[GGA-PBE] MgSnP2 (space group I-42d): V/N = 25.5 Å3/atom
[GGA-PBE] KMgP (potassium magnesium phosphide) (space group P4/nmm, #129), -1.5% biaxial strain in the (110) plane: V/N = 25.3 Å3/atom
[PBE+D3(BJ)] MoReS2Se2 (space group P-6m2, #187): V/N = 17.9 Å3/atom
[vdW-DF] InAlSb2 (space group R3m): V/N = 35.1 Å3/atom
[SevenNet-0 (machine-learned potential)] Ir3Cd3AlAs (iridium cadmium aluminum arsenide) (space group Pmm2, #25) (remark: doubtful: it relaxed to a cell whose proportions differ from the given one's by over 8%): V/N = 18.5 Å3/atom
[GGA-PBE] IrNiSi4 (iridium nickel silicide) (space group R-3m, #166), at 2 GPa: V/N = 14.4 Å3/atom
[GGA-PBEsol] InGaAlSb3 (indium gallium aluminum antimonide) (space group P3m1, #156): V/N = 30.8 Å3/atom
[GGA-PBEsol] O2SZn3 (space group Cmc21, #36): V/N = 13.9 Å3/atom
[GGA-PBEsol] half-Heusler CoMnSb (space group F-43m, #216): V/N = 15.7 Å3/atom
[PET-OMat-S (machine-learned potential)] Pb2Hf2N3F3 (space group Pmmm), at 4 GPa: V/N = 14.6 Å3/atom
[GGA-PBE] Pb2HfTiO6 (lead hafnium titanium oxide) (space group P4/mmm, #123): V/N = 13.5 Å3/atom
[PW91] LaAgBiSb (space group P4/nmm): V/N = 27.9 Å3/atom
[GGA-PBE] PtNiSi (platinum nickel silicide) (space group F-43m, #216), at 5 GPa: V/N = 14.4 Å3/atom
[PET-OMat-S (machine-learned potential)] Ca2Hg3Ge (space group R-3m), +1% uniaxial strain along [11-20]: V/N = 25.3 Å3/atom
[PET-OMat-S (machine-learned potential)] LiGeTaO5 (space group C2/c), -1.2% uniaxial strain along [010]: V/N = 12.8 Å3/atom [measured: unstrained LiGeTaO5 (C2/c): volume = 12.59 Å³/atom (diffraction)]
[DFT-LDA] S2Se2SnZr (space group P3m1, #156): V/N = 22.7 Å3/atom
[PBE+U] K3MnF5 (potassium manganese fluoride) (space group P4/mbm, #127): V/N = 18.7 Å3/atom
[GGA-PBE] MnP-type AsFe, -2.4% biaxial strain in the (010) plane: V/N = 13.2 Å3/atom [measured: unstrained AsFe (Pnma): volume = 13.81 Å³/atom (diffraction)]
[MACE-MPA-0 (machine-learned potential)] tiemannite (HgSe), +1.2% biaxial strain in the (111) plane: V/N = 31.6 Å3/atom [measured: unstrained HgSe (F-43m): volume = 27.98 Å³/atom (diffraction)]
[DFT-LDA] Li4Mn3NiO8 (lithium manganese nickel oxide) (space group R-3m, #166) (remark: not the ground state): V/N = 7.9 Å3/atom
[PET-MAD-S 1.6 (machine-learned potential)] CaO4S (space group F-43m, #216), +1% uniaxial strain along [111]: V/N = 25.4 Å3/atom [measured: unstrained CaO4S (Cmcm): volume = 12.73 Å³/atom (diffraction)]
[GGA-PBEsol] SnC (tin carbide) (space group I-4m2, #119): V/N = 16.4 Å3/atom
[PBE+D3(BJ)] S3SeTaW (space group Pm, #6): V/N = 18.8 Å3/atom
[GGA-PBE] Mg3ZnO4 (space group P4/mmm), at 5 GPa: V/N = 9.6 Å3/atom